Simulation summary

ordered GaP₀.₈Sb₀.₂ (No. 8), lead on the gallium site (PbGa) (site 3 of 5), 1-in-15 replacement; PBEsol; computed widest band gap in the vicinity of the Fermi level 0.278 eV; computed gap between the highest occupied and lowest unoccupied levels 0.000 eV
LaRuSi₂(010) (No. 11), 8.2 Å thin film; r2SCAN+SOC; electronic density of states near the Fermi level (within about 0.2 eV) 0.497 states/eV per atom
In8GaBi2 (Immm), (001) surface, 8.1 Å film; HSE06; computed band gap 0.00 eV
Zr4SnC2Sb (P-6m2), (11-20) surface, 5.1 Å film; MS0 (remark: doubtful: it includes the strain energy of another functional's geometry); surface energy 1.85 J m⁻²
GeAs₂Te₄ (No. 166); PBEsol+SOC; computed gap between the highest occupied and lowest unoccupied levels 0.166 eV
ordered Cd₀.₈Zn₀.₂Se (No. 82); PET-OMat-S (machine-learned potential); bulk modulus K 46 GPa
Zr₂TiSe₃Te₃ (No. 8); rev-vdW-DF2; heat of formation -1.06 eV atom⁻¹
PtPd₈As₂ (No. 2), neutral palladium vacancy (VPd) (next to 2 As), supercell size: 33 atoms, reference: pure elements; HSE06 (remark: doubtful: it includes the strain energy of another functional's geometry); formation energy E_f 1.27 eV
CsZn₄As₃ (No. 123), rubidium on the cesium site (RbCs), 1-in-4 replacement; r2SCAN0+SOC; computed widest band gap in the vicinity of the Fermi level 1.427 eV; computed gap between the highest occupied and lowest unoccupied levels 1.427 eV
BaAu₂GaAl (No. 67), palladium on the gold site (PdAu) (5-fold site), 1-in-12 replacement; PBEsol; electronic density of states near the Fermi level (within about 0.4 eV) 0.567 states/eV per atom
Hf₃S₅Te (No. 146); HSE06+D3; unit-cell edge length a 6.352 angstrom; lattice parameter c 19.00 angstrom; D_calc 6.176 g/cm³; average nearest-neighbour interatomic distance 2.567 angstrom; mean bond length at the Hf site for 6-fold coordination 2.589 angstrom
Ga4NAs3 (Amm2), neutral N vacancy, 32-atom cell; PBEsol; electronic density of states near the Fermi level (within about 0.4 eV) 0.211 states/eV per atom
AlB₂PAs₂ (No. 44), neutral phosphorus-on-arsenic antisite defect (PAs), supercell size: 30 atoms, reference: pure elements; r2SCAN; formation energy E_f -0.41 eV
BaPbHf₂O₆ (No. 38), gallium on the lead site (GaPb), 1-in-4 replacement; HSE06; unit-cell edge length a 8.256 angstrom; lattice constant b 5.847 angstrom; lattice parameter c 5.938 angstrom; average distance from the impurity site to its closest neighbour 1.965 angstrom; volume change per atom -0.927 %
Y₃Au₂Zn₃, (010)-cut slab, roughly 10 angstroms thick, using the ordered phase's crystallographic axes; PBEsol; electronic density of states near the Fermi level (within about 0.2 eV) 0.901 states/eV per atom
HfTaS₃Se (No. 6), free-standing 2D crystal, 3-layer; HSE06+D3(BJ); electronic density of states near the Fermi level (within about 0.2 eV) 0.311 states/eV per atom
ordered GaSe₀.₁₂₅S₀.₈₇₅ (No. 8); rev-vdW-DF2; me* 0.18 m_0
WO₃ (No. 221); r2SCAN; unit-cell edge length a 3.796 angstrom [measured: a = 3.772 Å (powder)]
La₂Pd₃InSi₄ (No. 115), copper on the palladium site (CuPd) (5-fold site), 1-in-12 replacement; r2SCAN+SOC (remark: doubtful: it includes the strain energy of another functional's geometry); energy of substitution 1.08 eV
Sc3CuAl2 (P4/mmm); r2SCAN; bulk modulus K 86 GPa
Mn2B (Fddd), (010) surface, 3.5 Å film; LDA (remark: doubtful: it includes the strain energy of another functional's geometry); surface energy 4.55 J m⁻²
ordered In₀.₂₅Ga₀.₇₅As₀.₅Sb₀.₅ (No. 35); PBEsol; heat of formation -0.16 eV atom⁻¹
NiAu4Cu5 (P4/mmm), (110) surface, 4.1 Å film; HSE06 (remark: doubtful: it includes the strain energy of another functional's geometry); surface energy 1.26 J m⁻²
Hf5C4N (C2/m), (100) surface, 18.7 Å film; r2SCAN+D3(BJ); work function Φ 4.12 eV
Au8AgZn6, (0001) film, about 11 Å thick (on the ordered crystal's own axes); r2SCAN (remark: doubtful: the k-mesh, or the interpolation on it, may be too coarse); work function Φ 4.62 eV
RhNiCu2 (R-3m); MS-B86bl; electronic density of states near the Fermi level (within about 0.2 eV) 0.983 states/eV per atom; Fermi velocity averaged over the Fermi surface 3.433 10⁵ m/s; spin polarisation near the Fermi level -41.48 %; maximum spin magnetic moment on a single atom 0.529 Bohr magnetons
Ca₆AuZn₅ (No. 65); BEEF-vdW; electronic density of states near the Fermi level (within about 0.4 eV) 0.676 states/eV per atom
Sc3Co8Sn (P3m1), Ru substituting for Co (site 1 of 4), 1 in 24; r2SCAN; electronic density of states near the Fermi level (within about 0.4 eV) 0.851 states/eV per atom; spin polarisation near the Fermi level -55.30 %; net magnetic moment of the simulation cell (spin only) 33.7 Bohr magnetons; maximum spin magnetic moment on a single atom 1.848 Bohr magnetons
Ti₃Sb(101) (No. 140), 9.3 Å thin film; PBEsol; work function Φ 3.70 eV
Nb₆Ru₇(10-11) (No. 166), 4.4 Å thin film; PBEsol; surface energy 2.82 J m⁻²
PtPd14Bi (Amm2); r2SCAN+SOC; electronic density of states near the Fermi level (within about 0.4 eV) 1.422 states/eV per atom
Ag₂Cu₅(100) (No. 139), 5.5 Å thin film; r2SCAN; work function Φ 4.43 eV